rocksalt indium(III) nitride by DFT (PBEsol) → G_VRH 104.8 GPa, Hill-averaged Young's modulus 263.2 GPa, elastic stiffness coefficient c11 286.8 GPa, elastic stiffness coefficient c12 126.0 GPa, elastic stiffness coefficient c44 125.1 GPa, density of states within about 0.2 eV of the Fermi energy 0.009 states/eV per atom
rocksalt tin monoselenide (Fm-3m, no. 225) by DFT (PBEsol) → G_VRH 32.75 GPa, Hill-averaged Young's modulus 82.36 GPa, elastic stiffness coefficient c11 149.4 GPa, elastic stiffness coefficient c12 10.26 GPa, elastic stiffness coefficient c44 18.71 GPa, ν (Hill average) 0.258 [lab value: SnSe (α, Pnma): shear modulus = 16 GPa, Young's modulus = 39 GPa, Poisson's ratio = 0.22]
rhombohedral germanium monoselenide by MACE-MPA-0 (machine-learned potential) → G_VRH 14.94 GPa, Hill-averaged Young's modulus 38.43 GPa, elastic stiffness coefficient c11 80.88 GPa, elastic stiffness coefficient c12 24.92 GPa, elastic stiffness coefficient c13 23.64 GPa, elastic stiffness coefficient c33 23.35 GPa
BeKN (Cmce, no. 64) by PET-MAD-S 1.6 (machine-learned potential) → G_VRH 49.03 GPa, Hill-averaged Young's modulus 115.7 GPa, ν (Hill average) 0.180, polycrystalline longitudinal elastic wave velocity v_l 7.009 km/s, transverse acoustic velocity v_T in polycrystalline form 4.378 km/s, θ_D from elastic constants 603.9 K
Al3P2As (P3m1) by MACE-MPA-0 (machine-learned potential) → G_VRH 41.08 GPa, Hill-averaged Young's modulus 107.4 GPa, elastic stiffness coefficient c11 157.2 GPa, elastic stiffness coefficient c12 64.91 GPa, elastic stiffness coefficient c13 55.10 GPa, elastic stiffness coefficient c33 169.1 GPa
ZnSe (P4/nmm) by PET-OMat-S+D3(BJ) (machine-learned potential) → G_VRH 20.95 GPa, Hill-averaged Young's modulus 50.76 GPa, relative energy vs. the sphalerite-type polymorph 157.6 meV per atom, ν (Hill average) 0.211 [lab value: ZnSe (F-43m): shear modulus = 28.9 GPa (polycrystal, ultrasonic pulse-echo overlap), Poisson's ratio = 0.298 (isotropic average of measured elastic constants); ZnSe (cubic, F-43m): Young's modulus = 67.2 GPa]
Ga₂NP (P3m1, no. 156) by MACE-MPA-0 (machine-learned potential) → G_VRH 36.16 GPa, Hill-averaged Young's modulus 92.04 GPa, elastic stiffness coefficient c11 115.3 GPa, elastic stiffness coefficient c12 40.04 GPa, elastic stiffness coefficient c13 40.32 GPa, elastic stiffness coefficient c33 137.0 GPa
Ta₂TiMgO₈ (P2, no. 3) by MACE-MPA-0 (machine-learned potential) → G_VRH 74.44 GPa, Hill-averaged Young's modulus 192.7 GPa, ν (Hill average) 0.295, polycrystalline longitudinal elastic wave velocity v_l 6.115 km/s, transverse acoustic velocity v_T in polycrystalline form 3.300 km/s, θ_D from elastic constants 487.6 K
La4TiCAs4 (P-6m2) by PET-OMat-S (machine-learned potential) → G_VRH 10.94 GPa, Hill-averaged Young's modulus 30.54 GPa, elastic stiffness coefficient c11 77.06 GPa, elastic stiffness coefficient c12 69.01 GPa, elastic stiffness coefficient c13 18.29 GPa, elastic stiffness coefficient c33 81.65 GPa
AlInAsP (Pmm2, no. 25), at the lattice parameters of InGaAsP by DFT (PBEsol) → G_VRH 34.92 GPa, Hill-averaged Young's modulus 89.94 GPa
cristobalite-type BPO4 (I-4) by PET-MAD-S 1.6 (machine-learned potential) → G_VRH 62.97 GPa, Hill-averaged Young's modulus 138.9 GPa, elastic stiffness coefficient c11 147.8 GPa, elastic stiffness coefficient c12 -38.20 GPa, elastic stiffness coefficient c13 44.46 GPa, elastic stiffness coefficient c33 166.7 GPa
Ni₅Pt₄Fe₃ (Pmmm, no. 47) by MACE-MPA-0 (machine-learned potential) → G_VRH 91.81 GPa, Hill-averaged Young's modulus 240.9 GPa, ν (Hill average) 0.312, polycrystalline longitudinal elastic wave velocity v_l 5.035 km/s, transverse acoustic velocity v_T in polycrystalline form 2.634 km/s, θ_D from elastic constants 373.2 K